DFT results

ilmenite-type magnesium metastannate | Boltzmann equation in r2SCAN | off-diagonal fraction κOD/κL at 300 K (BTE, r2SCAN) 2.05 % | highest-to-lowest directional ratio of lattice thermal conductivity κl at 300 K obtained by solving the BTE with r2SCAN force constants 1.07 | lowest principal lattice thermal conductivity at 300 K from the phonon Boltzmann equation with r2SCAN force constants 13.12 W m⁻¹ K⁻¹ | mean fractional phonon linewidth at T = 300 K from r²SCAN Boltzmann transport calculations 1.25 % | lattice thermal conductivity (κxx + κyy + κzz)/3 at 300 K (r2SCAN, BTE) 13.76 W m⁻¹ K⁻¹ | direction-averaged κL (r2SCAN, 300 K, 20 nm grains) 4.07 W m⁻¹ K⁻¹ [experimental value: MgSnO3 (phase not stated): thermal conductivity 7.61 W/(m K) (317.3 K, bulk density 5.18 g/cm3, water absorption 0.26%)]
CdSn2Sb2 (R-3m) | r2SCAN+rVV10 | ωp,mid/ωp,max (principal values) 1 | solar absorptance of a flat surface 26 % | visible light transmission (VLT) at 10 nm film thickness 11 % | plasmonic FOM (−Re ε/Im ε) at 633 nm 0.64 | reflectivity at 633 nm 76 % | reflectance difference between polarizations at 633 nm 0 points
NaAcS2 (No. 166) | r2SCAN | total magnetic moment per atom 0.00 μB per atom
InV2O5 (C2/c) | r2SCAN | volume 11.1 Å3/atom
Ag2HgSnTe4 (No. 121) | HSE06+D3 | ΔHf -0.14 eV per atom
magnesium tantalate (No. 136) | HSE06 | calculated Eg^dir 4.48 eV | calculated energy gap including spin-orbit interaction 4.45 eV [experimental value: optical gap 4.28 eV (at an unstated temperature, from the absorption edge in transmission, on a single crystal)]
(111) HfMoN2 surface (No. 62) | r2SCAN | electron work function 3.67 eV
Pd2CuSi4 (No. 166) | r2SCAN | theoretical density 6.09 g/cc | energy above the convex hull of competing phases 170 meV/atom | cohesive energy (E_coh) 4.53 eV per atom | D(EF) 0.31 per eV per atom
(100) Ta5V surface (No. 65) | PBEsol | electron work function 4.81 eV
Ti3CSe (No. 63) | r2SCAN | ΔHf -1.02 eV per atom
(103) CuZn2AlSe4 surface (No. 82) | r2SCAN | surface energy γ 0.55 J/m²
KNd2NbO6 (C2/m), temperature: 300, mass of: K, mass: 156.0 | Boltzmann equation in the hybrid HSE06, with K's mass set to 156 | average κL at 300 K (HSE06 BTE, one element's mass modified) 3.14 W m⁻¹ K⁻¹ | lattice thermal conductivity along the most conductive direction at 300 K from the Boltzmann transport equation (HSE06, atomic mass of one element changed) 3.74 W m⁻¹ K⁻¹ | lowest directional κL at 300 K from the HSE06 phonon Boltzmann transport equation with one element's mass modified 2.71 W m⁻¹ K⁻¹ | lattice thermal conductivity anisotropy ratio κ_max/κ_min at 300 K (BTE, HSE06, one element's mass changed) 1.38 | directionally averaged lattice thermal conductivity of the isotopically pure crystal at 300 K from the Boltzmann transport equation using HSE06, with an altered atomic mass for one element 3.16 W m⁻¹ K⁻¹ | average fractional linewidth Γ/ω at T = 300 K from the HSE06 phonon BTE with a fictitious mass for one atomic species 2.75 %